KAuC2 (P4/mmm), (110) surface, 12.0 Å film by BEEF-vdW => calculated band gap 2.13 eV
ordered Al₀.₂₅Ga₀.₇₅Sb₀.₅As₀.₅ (Amm2, orthorhombic) by mTASK => calculated band gap 0.95 eV
C2 Hf1 N2 Nb3 (Cm, monoclinic), (010)-oriented surface, 7.7 Å film by r2SCAN => calculated band gap 0.00 eV
K2CdO2 (Pbcn) by HSE06 => calculated band gap 2.70 eV
Mn2SnF6 (P-31m) by r2SCAN => calculated band gap 2.62 eV
Cu2 Ga2 Mg1 Sr1 (P3̄m1, trigonal), (112̄0)-oriented surface, 8.5 Å film by r2SCAN => calculated band gap 0.00 eV
Br2 Cl4 K2 S1 (I4/m, tetragonal), (101)-oriented surface, 17.0 Å film by r2SCAN => calculated band gap 2.01 eV
ordered Cd₀.₇₅Hg₀.₂₅Se₀.₂₅S₀.₇₅ (Amm2, orthorhombic) by r2SCAN => calculated band gap 0.72 eV
Bi2 Ca2 S1 Sr2 (I4/mmm, tetragonal), (100)-oriented surface, 5.2 Å film by HSE06 => calculated band gap 1.52 eV
Lu1 S3 Y1 (Cmcm, orthorhombic), (110)-oriented surface, 14.3 Å film by r2SCAN => calculated band gap 1.12 eV
ordered K₀.₅Na₀.₅TlO (Cm, monoclinic), (010)-oriented surface, 7.1 Å film by SOGGA => calculated band gap 1.54 eV
GdF3 (Pnma) by HSE06 => calculated band gap 9.77 eV; vs lab value: GdF3 (Pnma): band gap = 11.0 eV (film)
O3 Pb1 Ru1 (P2₁/m, monoclinic) by r2SCAN => calculated band gap 0.62 eV
YCo4Sn2Ge4 (I-42m), (100) surface, 9.8 Å film by HSE12s => calculated band gap 0.00 eV
Co1 Fe1 Zn1, film, in (110) orientation,, about 10 Å thick, with Ir for the outermost Co by HSE06 => calculated band gap 0.00 eV
P1 S4 Sc1 (P1̄, triclinic) by LDA => calculated band gap 1.64 eV
XA-type Mn₂FeAl by PBEsol+DMFT => calculated band gap 0.00 eV
PdCrO4 (I41md) by r2SCAN => calculated band gap 0.00 eV
Ti2Ir5Rh (I4/mmm) by WC => calculated band gap 0.00 eV
ordered AlP₀.₂As₀.₂Sb₀.₆ (R3m, rhombohedral), (112̄0)-oriented surface, 6.3 Å film by HSE12 => calculated band gap 0.86 eV
Mn1 W4 (I4/m, tetragonal), (100)-oriented surface, 10.3 Å film by PBEsol+DMFT => calculated band gap 0.00 eV
Ba5As3 (P63/mcm) by r2SCAN => calculated band gap 0.00 eV
Ag1 Au1 Cs2 Te2 (P6̄m2, hexagonal), (112̄0)-oriented surface, 4.7 Å film by HSE06 => calculated band gap 2.55 eV
Rb2ZrCl4Br2 (C2/m), (010) surface, 3.6 Å film by HSEsol => calculated band gap 4.58 eV; vs lab value: bulk Rb2ZrCl4Br2 (alloy, Fm-3m): optical gap = 3.78 eV (optical band gap)